We ran PET-MAD-S 1.6 (machine-learned potential) on Cu6TeSe5 (space group P3m1, #156) (-1% isotropic strain within the (0001) plane) and found that its energy relative to the unstrained structure is 1.690 meV atom⁻¹ and its average in-plane stress (σxx + σyy)/2 (tensile > 0) is -1.325 GPa. When IrRh2Al3 (space group C2/m) (-2.4% biaxial strain in the (001) plane) is calculated with PBEsol, the atomic volume is 13 Å^3/atom. We ran PBE on La2NiO4 (space group Fmmm) (+4.5% shear strain between [110] and [001]) and found that its maximum local spin moment is 1.260 μ_B, its energy relative to the unstrained structure is 5.431 meV atom⁻¹ and its shearing stress (τ) is 2.851 GPa. As measured, unstrained La2NiO4 (phase not stated) has an ordered moment of 1.68 μB (for Ni, neutron diffraction). We ran HSE06 on HfTiV2O8 (space group Cmm2) and found that its maximum local spin moment is 1.026 μ_B. When tantalum monophosphide (space group Fm-3m, #225) is calculated with optB88-vdW (remark: without LO-TO splitting), the highest phonon wavenumber at q = 0 (without LO–TO splitting) is 254 cm^-1. When TaP (I41md) is measured, the highest zone-centre phonon is 411 cm⁻¹ (single crystal, Raman at room temperature). When PbBrI (space group P3m1, #156) is calculated with rev-vdW-DF2, the atomic volume is 39 Å^3/atom. We ran CHGNet 0.3.0 (machine-learned potential) on KNbO3 (space group Pm-3m) (+1.5% biaxial strain in the (001) plane) and found that its atomic volume is 14 Å^3/atom. In the lab, unstrained KNbO3 (P4mm) shows a volume of 12.98 Å³/atom (diffraction). When InGaAl2P4 (space group R3m) (-2% biaxial strain in the (0001) plane) is calculated with PBE, the energy relative to the unstrained structure is 9.591 meV atom⁻¹ and the average in-plane stress (σxx + σyy)/2 (tensile > 0) is -3.519 GPa. When ordered Si0.75Ge0.25O2 (space group P4/mmm, #123) is calculated with PBE, the D_calc is 4.718 g cm⁻³, the average nearest-neighbor distance is 2.003 Å, the a is 3.283 Å, the lattice parameter c is 9.303 Å and the avg. NN distance at the Si site (8 neighbors) is 2.001 Å. We ran r2SCAN on ordered Cd0.5Zn0.5Sb2 (space group F222, #22) and found that its lowest zone-centre optic mode frequency (negative when imaginary) is 36.32 cm^-1. We ran GW (G0W0 from PBE) on ordered Sn0.25Ge0.25Si0.5O2 (space group Cmm2, #35) and found that its calculated minimum direct band gap is 4.810 eV. When Nb4Ta2AsP5 (space group Imm2, #44) (-1.5% isotropic strain within the (001) plane) is calculated with PBEsol, the atomic volume is 16 Å^3/atom. We ran PBE+D3 on PbGeO3 (space group Cmcm) and found that its hole conductivity effective mass (directional harmonic mean) is 1.241 mₑ. When AgLi3 (space group Fm-3m, #225) is calculated with r2SCAN (remark: without LO-TO splitting), the highest phonon wavenumber at q = 0 (without LO–TO splitting) is 359 cm^-1. When ZrTi2PdSi4 (space group Pm) is calculated with revPBE, the formation enthalpy is -0.6 eV atom⁻¹. We ran PBEsol on PbSiGe2 (space group Pm, #6) (P1 ordering, 67% unlike pairs) (remark: doubtful: it includes the strain energy of another functional's geometry) and found that its energy relative to the Cm ordering is 25.87 meV atom⁻¹. When ordered W0.5Mo0.5S2 (space group Pm, #6) (+0.75% isotropic strain within the (001) plane) is calculated with HSE06@PBE, the calculated band gap is 1.3 eV. As measured, unstrained W0.5Mo0.5S2 (alloy, P63/mmc) has a band gap of 1.4 eV (photoluminescence at ambient conditions). We ran PBE+D3(BJ) on ZnCd2Cl6 (space group P-3m1, #164) and found that its calculated minimum direct band gap is 3.599 eV. We ran PBE on Nb4CN3 (space group P3m1) (P3m1 order with 25% unlike pairs) (remark: doubtful: it includes the strain energy of another functional's geometry) and found that its energy relative to the P-6m2 ordering is -31.66 meV atom⁻¹. When CoCu3N (space group R3m, #160) is calculated with PBE, the formation enthalpy is 0.5 eV atom⁻¹. We ran SevenNet-0 (machine-learned potential) on ordered Cd0.5Zn0.5Se (space group P3m1, #156) and found that its lowest zone-centre optic mode frequency (negative when imaginary) is 44.27 cm^-1. When lithium bisulfide (space group Ama2, #40) is calculated with r2SCAN, the atomic volume is 16 Å^3/atom. In the lab, it shows a volume of 15.90 Å³/atom (diffraction). We ran PBE+D3(BJ) on Na3Cl2Br (space group P-6m2) and found that its hole conductivity effective mass (directional harmonic mean) is 1.091 mₑ. When B2 WTa is calculated with EAM (force field), the Voigt–Reuss–Hill shear modulus is 103.2 GPa, the Hill Young's modulus EH is 271.1 GPa, the relative total energy (Imma phase taken as zero) is 22.61 meV atom⁻¹, the ν_VRH is 0.314, the polycrystalline P-wave velocity is 4.590 km s⁻¹ and the polycrystalline shear wave velocity is 2.390 km s⁻¹.